strontium (Sr) (Im-3m), (111) in-plane biaxial strain of -1.5% by PET-OMAD-S (machine-learned potential) -> volume 49.5 Å³/atom; vs observed: unstrained Sr (Fm-3m): volume = 56.32 Å³/atom (diffraction)
Al<sub>6</sub>MoNb (P4/mmm) by HSEsol -> calculated band gap 0.00 eV